First-principles data

monoclinic lithium barium iron selenide (LiBaFeSe3) (C2/m)
functional: r2SCAN+rVV10
V/N: 25.1 Å3/atom

tetragonal intermetallic Ba3MgBi2 (P4/mmm)
functional: PBE
V/N: 40.1 Å3/atom

trigonal beryllium manganese oxide (Be3MnO5) (P31m)
functional: r2SCAN+U
V/N: 7.8 Å3/atom

monoclinic KNaSO4 (Cc)
functional: HSE06
V/N: 16.1 Å3/atom
measured: KNaSO4 (P3m1): volume = 13.96 Å³/atom (diffraction)